First-principles data

formula & symmetry & case & theory & result & experiment \\
\hline
A15 Nb$_3$Ir & - & - & vdW-DF3-opt2 & enthalpy of formation -0.42 eV per atom & - \\
BaTi$_5$O$_{11}$ & No. 14 & - & PBE+D3 & static ε$_r$ 55.8 & static permittivity 42 (monoclinic, ceramic, microwave frequency) \\
Ag$_5$IO$_6$ & No. 167 & on the r2SCAN structure & LC-ωPBE & theoretical direct gap E$_g$^dir 6.36 eV & band gap 1.4 eV (optical) \\
AlV$_4$S$_8$ & No. 216 & - & r2SCAN & lattice parameter along the a axis 9.700 Å & a = 9.688 Å (single crystal, single-crystal X-ray diffraction) \\
defect chalcopyrite HgIn$_2$Se$_4$ & - & - & PBE & lattice parameter along the a axis 6.015 Å; lattice constant c 11.805 Å & a = 5.764, c = 11.8 Å \\
C15 TaCo$_2$ & No. 227 & - & PBE0 & V/N 13.6 Å³/atom & volume 12.59 Å³/atom (diffraction) \\
Bi$_2$MnTe$_4$ & No. 166 & - & rev-vdW-DF2 & isotropic shear modulus 19.0 GPa; Young's modulus of a randomly oriented polycrystal 47.8 GPa; isotropic Poisson ratio ν 0.261; elastic stiffness coefficient c$_{11}$ 65.8 GPa; elastic stiffness coefficient c$_{12}$ 22.1 GPa; elastic stiffness coefficient c$_{13}$ 22.7 GPa & - \\
Sm$_2$Ti$_2$O$_5$S$_2$ & No. 139 & - & vdW-DF2 & enthalpy of formation -3.15 eV per atom & - \\
CaFe2O4-type SrIn$_2$O$_4$ & - & - & BEEF-vdW & lattice parameter along the a axis 10.004 Å; cell length b 3.331 Å; lattice constant c 11.692 Å & a = 9.809, b = 3.265, c = 11.449 Å (diffraction, on the paper's own axes) \\
gamma-Ge3N4 & Fd-3m & - & HSE06 & theoretical band gap 3.47 eV & - \\
NaYbP2S6 & P-1 & - & HSE06+D3 & theoretical direct gap E$_g$^dir 1.73 eV & - \\
NdTe2 & P4/nmm & - & rVV10 & V/N 32.2 Å³/atom & volume 29.30 Å³/atom (diffraction) \\
Tl6SeI4 & P4/mnc & - & r2SCAN & V/N 39.0 Å³/atom & volume 37.04 Å³/atom (diffraction) \\
Ba2GaSe4 & P21/c & - & r²SCAN+D3 & enthalpy of formation -1.70 eV per atom & - \\
Zn2MoO4(SeO3) & P21 & - & HSE06 & theoretical band gap 5.38 eV & - \\
wurtzite BeO & No. 186 & - & HSE06 & static ε$_r$ 6.9 & static permittivity 6.7 (at 10 GHz) \\